compound	symmetry	case	measured	theory	volume [Å³ per atom]
SnSi3	R3m, rhombohedral	+0.5% strain applied along the [11-20] axis	-	DFT (PBEsol)	23.4
In3Ga2AlAs6	P3m1, trigonal	-	-	PET-OMat-S+D3(BJ) (machine-learned potential)	25.7
RbAu3Se2	P-3m1, trigonal	-	volume 28.17 Å³/atom (diffraction)	PET-OMAD-S (machine-learned potential)	27.9
C15 NaPt2	Fd-3m	at 2.5 GPa	NaPt2 (Fd-3m) at ambient pressure: volume 17.45 Å³/atom (diffraction)	DFT (PBEsol)	17.1